Calculated properties

Na2Pb(BO3)2 (No. 148); r2SCAN; incompressibility: 83 GPa
Rb2MnH6 (No. 225); r²SCAN+rVV10; incompressibility: 16 GPa
ScPuO4 (R-3m); r2SCAN; incompressibility: 202 GPa
Zr6O (No. 163); r2SCAN; incompressibility: 117 GPa
Ga2Se3 (P-3m1); r²SCAN+rVV10; incompressibility: 38 GPa; vs experiment: Ga2Se3 (Cc): bulk modulus = 51 GPa (powder, high-pressure X-ray diffraction)
CaGe3 (No. 139); r²SCAN+rVV10; incompressibility: 58 GPa
Co3RuGa4 (No. 47); r2SCAN; incompressibility: 179 GPa
Pd5GeSb (P4/mmm); r²SCAN+rVV10; incompressibility: 169 GPa
Y3AlO6 (No. 36); r2SCAN; incompressibility: 152 GPa
Ag16Hg7NiSn8Se8S24 (Cm); r²SCAN+rVV10; incompressibility: 49 GPa
Be35FeSe36 (No. 1); r2SCAN; incompressibility: 52 GPa
CeCoGe (P4/nmm); PBEsol; incompressibility: 88 GPa
BiScTe3 (R3m); r²SCAN+rVV10; incompressibility: 31 GPa
Sr2NiGe3 (No. 69); r2SCAN; incompressibility: 61 GPa
RbV3O8 (No. 11); r2SCAN; incompressibility: 32 GPa
NiAs-type TiAs; r²SCAN+rVV10; incompressibility: 128 GPa
Ba2Mg16Ga (R3m); r2SCAN; incompressibility: 33 GPa
Ba2MoN3 (No. 64); r2SCAN; incompressibility: 71 GPa
Sc2PdAg (No. 225); r2SCAN; incompressibility: 105 GPa
θ-CuAl2 (I4/mcm); r2SCAN; incompressibility: 115 GPa; vs experiment: bulk modulus = 117 GPa (powder, equation of state fit)
Au2SnSe3 (No. 9); r²SCAN+rVV10; incompressibility: 30 GPa
Na2UTe2O10 (C2/m); r²SCAN+rVV10; incompressibility: 62 GPa
ordered Mg0.4Cd0.2Zn0.4Te (No. 5); r²SCAN+rVV10; incompressibility: 44 GPa
K3SbSe4 (I-43m); r²SCAN+rVV10; incompressibility: 18 GPa
Ca2NiO3Cl (No. 129); r²SCAN+U+rVV10; incompressibility: 71 GPa
double perovskite Cs2NaScCl6 (No. 225); r²SCAN+rVV10; incompressibility: 26 GPa
LuY7Cr8Te8O48 (No. 2); r²SCAN+U; incompressibility: 163 GPa
Ba3(UO2)2(As2O7)(AsO4)2 (C2/c); r²SCAN+rVV10; incompressibility: 58 GPa
TaVW (No. 74); r2SCAN; incompressibility: 244 GPa
BiAs (No. 160); r²SCAN+D4; incompressibility: 44 GPa
Y2ZrN3 (No. 164); r2SCAN; incompressibility: 200 GPa
Tl2MnGeTe4 (No. 121); r²SCAN+rVV10; incompressibility: 28 GPa